compound; symmetry; case; experiment; functional; remark; result
Eu3In3Bi4; I-43d; -; -; PBE+U; -; lattice parameter a 11.09 angstrom
MnCoTe2; P-3m1; -; -; DFT (PBE); -; maximum site-projected spin moment 3.544 μ_B
MoReS2Se2; Cm; -; -; optB88-vdW; doubtful: it includes the strain energy of another functional's geometry; ΔEf -0.6 eV/atom
Li2SrTaNbO7; I4mm; -2% uniaxial strain along [001]; -; DFT (PBEsol); -; calculated Eg (direct) 1.976 eV
RbCdScN2; P-4m2; on the lattice of RbMgScN2; -; GW (G0W0 from PBE); -; calculated VBM–CBM gap 1.1 eV
Na3As; Fm-3m; -1.5% uniaxial deformation along [110]; -; DFT (PBEsol); -; lowest Γ-point phonon frequency excluding acoustic modes (imaginary reported as negative) 90.20 cm-1
Ta2NbC3; P3; -; -; SevenNet-l3i5 (machine-learned potential); -; "C44 117.2 GPa; νH 0.359; polycrystalline P-wave velocity 5.591 km/s; vt (polycrystal) 2.623 km/s; θD^el 382.9 K"
ScAg2Mg; Fm-3m; -; -; DFT (PBE); -; "ρ 6.119 g/cm3; mean nearest-neighbour (NN) spacing 2.929 angstrom; lattice parameter a 6.763 angstrom; mean Mg-site bond distance (CN = 8) 2.929 angstrom"
Sb; Pm-3m; -; "a = 3.16 Å (diffraction); Sb (rhombic): density = 6.62 g/cm³"; DFT (PBE); -; "ρ 6.768 g/cm3; mean nearest-neighbour (NN) spacing 3.103 angstrom; lattice parameter a 3.103 angstrom; mean Sb-site bond distance (CN = 6) 3.103 angstrom"
HfZr3O8; Pmm2; (001) in-plane biaxial strain of -2%; -; DFT (PBEsol); -; calculated VBM–CBM gap 4.2 eV
Ge4SSe3; Pm; -; -; r²SCAN+rVV10; -; "lattice parameter a 4.517 angstrom; unit cell dimension b 3.756 angstrom; cell length c 10.87 angstrom; ρ 5.038 g/cm3; mean nearest-neighbour (NN) spacing 2.505 angstrom; interaxial angle β in the conventional cell 90.32 degrees"
TaNbN2; Pmm2; (001) in-plane biaxial strain of +2%; -; DFT (PBE); -; cell volume per atom 11 Å³ per atom